Task: estimate the DFT-r2SCAN result for cubic HfO2 (Fm-3m).
Answer: calculated energy gap 4.30 eV
As measured, HfO2 (P21/c) has a band gap of 5.9 eV.